Calculated properties

phonons alone in r2SCAN, at 300 K gives monoclinic Sr$_3$Mg$_7$Ga$_4$ (space group C2/m, #12) a mean free path of conduction electrons at 300 K with the r2SCAN meta-GGA of 6.5 nm. r2SCAN gives orthorhombic Ba$_4$AlSi$_3$ (space group Amm2, #38) a spin polarization P of the electric current (P < 0 for minority spin) of 0.00 %, a smallest principal value of the plasma frequency tensor of 0.69 eV, a max. eigenvalue of the ω$_p$ tensor of 2.11 eV, a bulk resistivity times mean free path, ρ$_{0λ}$ of 58.1 10⁻¹⁶ Ω m², a (ρλ)_min (best transport axis) of 35.2 10⁻¹⁶ Ω m² and a worst-axis ρλ product of 255.6 10⁻¹⁶ Ω m². G0W0 from r2SCAN (with r2SCAN's spin-orbit coupling added) gives MgTe (space group F-43m) a calculated lowest direct energy gap at the G0W0 level including spin–orbit interaction of 3.93 eV and a calculated energy of the minimum direct gap above E$_g$ in G₀W₀ with SO coupling of 0.00 eV. r2SCAN+rVV10 gives Hg3SeS2 (space group Imm2) a total magnetic moment per atom of 0.00 μB per atom. HSE06+D3 gives orthorhombic (CH$_3$NH$_3$)$_2$HgBr$_4$ (space group Cmce, #64) a calculated bandgap energy of 2.63 eV. r2SCAN predicts that rhombohedral Dy$_9$Al$_5$S$_{21}$ (space group R3, #146) has a theoretical density of 5.16 g/cm3 and a ΔE vs. competing phases of 6 meV/atom. r2SCAN predicts that triclinic Al$_2$SnO$_5$ (space group P$\bar{1}$, #2) has an atomic volume of 10.6 Å³/atom. r2SCAN predicts that a (110)-oriented tetragonal Ti$_5$Ru$_3$ surface (space group P4/mmm, #123) has a WF of 4.39 eV. r2SCAN+U+V (U and V by linear response) gives Na2MnSnS4 (space group P2/m) (element: Mn) an energy gap at the r²SCAN+U+V level of 0.39 eV. Experimentally, NaSn0.5Mn0.5S2 (alloy, trigonal, R-3m) has a band gap of 0.7 eV. HSE06 gives spinel MgRh2O4 (space group Fd-3m) (temperature: 300) a highest principal lattice thermal conductivity at 300 K from the Peierls–Boltzmann equation with the HSE06 hybrid functional of 71.54 W/m·K, an isotropic average of κ$_l$ at 300 K in the absence of isotopic disorder (HSE06 Boltzmann transport calculation) of 71.87 W/m·K, a 4-phonon scattering normalised by total scattering for heat-transporting modes at 300 K (phonon Boltzmann equation, HSE06 hybrid DFT) of 2.6 %, a MFP below which phonons contribute 50% of κ$_{lat}$ at 300 K (HSE06, BTE) of 265.9 nm, a κ$_{lat}$ (a axis, 300 K, HSE06 BTE) of 71.54 W/m·K and a HSE06-BTE κ$_l$ ∥ b at 300 K of 71.54 W/m·K. r2SCAN predicts that Lu2O2(O2) (space group C2/m) has a r2SCAN electronic dielectric constant of 3.97. r2SCAN predicts that alpha-La$_2$W$_2$O$_9$ has an incompressibility of 103 GPa. r2SCAN gives cubic PtSnTe (space group P2$_1$3, #198) an incompressibility of 107 GPa. r2SCAN gives freieslebenite (AgPbSbS$_3$) an atomic volume of 24.7 Å³/atom. As measured, AgPbSbS3 (P21/c) has a volume of 23.67 Å³/atom (diffraction). PBE0 predicts that orthorhombic RbSeO$_2$F (space group Pnma, #62) has an atomic volume of 20.5 Å³/atom. HSE06 predicts that orthorhombic Ba$_5$In$_4$Te$_4$S$_7$ (space group Imm2, #44) has a calculated E$_g$^dir of 2.09 eV, a theoretical density of 4.84 g/cm3 and a ΔE vs. competing phases of -9 meV/atom. As measured, it has a band gap of 2.13 eV (optical absorption edge).